Calculated properties

Measurements on unstrained Sn (beta-Sn, body-centred tetragonal, I41/amd) find a highest zone-centre phonon of 125.1 cm⁻¹ (300 K, Raman scattering). At the SevenNet-l3i5 (machine-learned potential) level, β-tin (ε_[100] = +1%, uniaxial) (remark: without LO-TO splitting) shows a highest zone-center phonon of 105 cm⁻¹.

In experiments on unstrained Ge (4-layer polytype, P63/mmc), the highest zone-centre phonon is 299 cm⁻¹ (powder, Raman). At the DFT (LDA) level, hexagonal-diamond germanium (ε_[1-100] = -2%, uniaxial) (remark: without LO-TO splitting) shows a highest zone-center phonon of 301 cm⁻¹.

At the DFT-PBEsol level, NaCuHgGeSSe3 [P1] (remark: without LO-TO splitting) shows a highest zone-center phonon of 349 cm⁻¹.

According to DFT (LDA), hcp aluminum (ε_[0001] = -0.8%, uniaxial) (remark: without LO-TO splitting) has a highest zone-center phonon of 327 cm⁻¹.